Computed values

According to N12, a sheet of PbCdBr₂I₂ (space group C2/m, no. 12) (2L) has a computed minimum vertical band gap of 2.691 eV.
According to GGA-PBEsol, hexagonal tungstic oxide (space group P6/mmm, no. 191) has an average volume per atom of 15.1 Å3/atom. In the lab, it shows a volume of 14.99 Å³/atom (diffraction).
At the r²SCAN level, the (1 1 0) face of TiNbSi₄ (space group C2/m, no. 12) (d_slab = 10.2 Å) shows a density of states within about 0.2 eV of the Fermi energy of 0.406 states/eV per atom.
At the r²SCAN level, Sn substituting for In in Mg5Zn2In (space group Fmmm) (1 in 4) shows a density of states within about 0.4 eV of the Fermi energy of 0.362 states/eV per atom.
At the r²SCAN level, BaCo₂Ga₉ (space group P6/mmm, no. 191) shows a unit cell dimension a of 7.835 Å and a c-axis lattice parameter of 3.950 Å.
At the r²SCAN level, the (112̄0) face of KBiSTe (space group R3m, no. 160) (d_slab = 6.4 Å) shows a surface energy per unit area of 0.44 J m⁻².
According to r2SCAN-L, strontium carbonate (space group P2₁/m, no. 11) has an effective mass of electrons of 1.39 m₀.
At the r²SCAN level, MnFe₂B (space group I4̄, no. 82) shows a total magnetic moment per atom of 1.86 μ_B/atom.
At the HSE level, Rh2B (space group Pnnm) shows a computed bandgap of 0.00 eV.
At the r2SCAN+SOC level, the (1 0 0) face of MgTiIrPt (space group I4̄m2, no. 119) (d_slab = 8.3 Å) shows a WF of 4.46 eV.
At the r²SCAN level, the (001) surface of V2MoO6 (space group P42/mnm) (16.5 Å film) shows a surface energy per unit area of 0.48 J m⁻².
At the HSE level, the (101̄0) face of thallium cobalt trichloride (space group P6₃/mmc, no. 194) (d_slab = 17.6 Å) shows a total magnetic moment per atom of 0.60 μ_B/atom.